First-principles data

formula, symmetry, case, theory, cell volume per atom [Å3/atom], measured
NbNi₃, P2₁/m, -, r2SCAN, 12, NbNi3 (Pmmn): volume = 12.32 Å³/atom (diffraction)
Sr₂LuBiO₆, C2/m, -, HSE06, 15, -
TlSe-type InGaSe2, I4/mcm, +1.2% biaxial strain in the (001) plane, PET-OMat-S (machine-learned potential), 27, -
C₈H₂₀AsLiO₄, C2/c, pressurized to 12 GPa, r2SCAN+D3(BJ), 6, -
V2Mn3CoGa2, R3m, -, PBEsol, 12, -
ordered Cd₀.₇₅Zn₀.₂₅S, R3̄m, -, PBEsol+D3, 18, -
Sr₂Zn₄GeSi₃, P4̄m2, "biaxial ε∥ = -1%, (001) plane", PBEsol, 19, -
PbBeZn₂Te₄, P3m1, -, PBEsol, 30, -
MgAg2SiTeSe3, Cm, Cm order with 50% unlike pairs, r2SCAN, 27, -
BaBi₂, Cmcm, -, BEEF-vdW, 39, -
ferric selenide, R3̄, FM ordering, PBEsol, 16, -
TiRuFeGe, F4̄3m, -, r2SCAN+rVV10, 13, -
Hf₂PtSe₃Te₃, Cm, -0.8% uniaxial strain parallel to [100], r2SCAN+D3(BJ), 27, -
MgCd₃SSe₃, P3m1, "biaxial ε∥ = -3%, (0001) plane", HSE06, 26, -
Cu₃Ag, I4/mmm, -, r2SCAN, 13, -
SnNbPt₂Se₈, P2/m, -, r2SCAN+rVV10, 23, -
MgV2O2F8, C2/m, at 1 GPa, PET-MAD-S 1.6+D3(BJ) (machine-learned potential), 13, -
MgSc₂N, P6₃/mmc, "biaxial ε∥ = -3%, (0001) plane", r2SCAN, 17, -
rutile vanadium dioxide, -, +2.4% uniaxial strain parallel to [110], SevenNet-l3i5 (machine-learned potential), 10, unstrained VO2 (P42/mnm): volume = 9.77 Å³/atom (diffraction)
Zn₂CdHg₂Se₂Te₃, P1, "P1 site ordering, fraction of unlike pairs = 59%", PET-OMAD-S (machine-learned potential), 29, -
β-mercuric sulfide, F4̄3m, -1.2% uniaxial strain parallel to [111], sX-LDA, 25, unstrained HgS (F-43m): volume = 25.05 Å³/atom (diffraction)
CaCdTi₄O₈, Amm2, -, r2SCAN, 11, -
Fe4Si3Ge3, C222, -0.75% uniaxial strain along [001], r2SCAN, 12, -
NS₃F, Pc, -, PET-MAD-S 1.6+D3(BJ) (machine-learned potential), 20, -